First-principles data

RuAl2 (I4/mmm), neutral Al-on-Ru antisite, 27-atom cell / DFT (PBE) (remark: doubtful) / total magnetic moment per cell 0.006 μB / maximum site-projected spin moment 0.001 μB
monoclinic GaAl<sub>4</sub>P<sub>5</sub> (Cm), neutral aluminum-site vacancy (V<sub>Al</sub>) (site 3 of 4), 30-atom cell / DFT-LDA (remark: doubtful: the moment doesn't fit the electron count, so bands are partly filled on this k-mesh) / total magnetic moment per cell 1.34 μB / maximum site-projected spin moment 0.160 μB
Cu2SO4 (Fddd) / PBE0+D3(BJ)-ATM / calculated VBM–CBM gap 3.78 eV
SnGeSi14 (P-42m), neutral Li interstitial, 32-atom cell, from the pure elements / PET-OMat-S (machine-learned potential) / ΔE<sub>f</sub> 0.09 eV
tetragonal SrHfO<sub>3</sub> (I4/mcm) / vdW-DF-cx / calculated maximum bandgap in the neighbourhood of the Fermi energy 4.090 eV / calculated energy of the lowest unoccupied state relative to the highest occupied state 4.090 eV; vs observed: SrHfO3 (cubic perovskite, Pm-3m): band gap = 6.1 eV
rocksalt BaO / HSE06@PBE / calculated maximum bandgap in the neighbourhood of the Fermi energy 3.496 eV / calculated energy of the lowest unoccupied state relative to the highest occupied state 3.496 eV; vs observed: band gap = 3.8 eV
tetragonal CaPd<sub>2</sub>As<sub>2</sub> (I4/mmm) / MS2 / electronic density of states near the Fermi level (within about 0.4 eV) 0.401 states/eV per atom
seifertite (SiO2) (Pbcn) / DFT (PBEsol) / average volume per atom 7.7 Å³/atom; vs observed: SiO2 (P3221): volume = 13.03 Å³/atom (diffraction)
rhombohedral Hg<sub>2</sub>AsI (R3m), tellurium-for-iodine substitution (Te<sub>I</sub>), 1 in 7 / DFT-LDA / substitutional energy 0.23 eV
AlBNP (P3m1), (11-20) surface, 9.5 Å film / DFT (PBE) / surface energy per unit area 1.22 J/m²
CoCu4 (C2/m), (100) surface, 3.7 Å film / WC / magnetization M 0.36 μB per atom
orthorhombic SnSe (Pnma), 2D form, 2 layers / rev-vdW-DF2 / calculated VBM–CBM gap 0.81 eV; vs observed: SnSe (alpha phase monolayer, staggered black-phosphorus type, Pnma): band gap = 2.12 eV (monolayer, film, 4.2 K, scanning tunneling spectroscopy)
Ag<sub>2</sub>O, (111)-oriented film, about 11 Å thick / HSE06+D3(BJ) / ionisation energy 5.73 eV
rhombohedral In<sub>2</sub>PAs (R3m), (11-20) slab, 4.3 Å film / DFT-LDA (remark: doubtful: it includes the strain energy of another functional's geometry) / surface energy per unit area 0.60 J/m²
monoclinic Ga<sub>3</sub>SeS<sub>2</sub> (C2/m), 2D form, 3 layers / PBE+D3(BJ) / electron affinity χ 4.05 eV
monoclinic Ti<sub>5</sub>Te<sub>2</sub>Se<sub>2</sub> (C2/m), (110) slab, 13.4 Å film / DFT (PBEsol) / work function φ 3.59 eV
trigonal GeSi<sub>3</sub> (P3m1), neutral silicon-site vacancy (V<sub>Si</sub>) (next to 3 Ge and 1 Si), under -1.5% of biaxial strain in the (0001) plane, 36-atom cell / DFT (PBE) (remark: doubtful) / calculated energy of the lowest unoccupied state relative to the highest occupied state 0.000 eV
monoclinic W<sub>2</sub>MoS<sub>5</sub>Se (Cm), 2D form, 2 layers / DFT-LDA / CBM effective mass 0.39 m_e
cubic GaB<sub>3</sub>P<sub>4</sub> (P-43m) / DFT (PBE) / CBM effective mass 0.25 m_e
Co2SiGe (P21) / DFT-LDA / average volume per atom 11.1 Å³/atom
orthorhombic In<sub>2</sub>NAs (Pmn2<sub>1</sub>), (100) slab, 7.8 Å film / DFT (PBEsol) / electron affinity χ 4.29 eV
GeGa<sub>2</sub>Te<sub>4</sub>, neutral gallium-site vacancy (V<sub>Ga</sub>) (site 1 of 2) in a sheet, 28-atom cell / DFT (PBE) / electronic density of states near the Fermi level (within about 0.4 eV) 0.407 states/eV per atom
monoclinic W<sub>2</sub>Mo<sub>5</sub> (C2/m), (001) slab, 15.5 Å film / DFT (PBE) / work function φ 3.93 eV
D019 Fe<sub>3</sub>Ga, (0001) slab, 6.2 Å film / DFT (PBEsol) / work function φ 4.99 eV